Computed values

Formula & Symmetry & Theory & a-axis length [Å] & c-axis lattice parameter [Å] & measured \\
\hline
tetragonal neodymium ditelluride (NdTe$_2$) & P4/nmm & r2SCAN0 & 4.492 & 9.139 & a = 4.413, c = 9.026 Å (diffraction) \\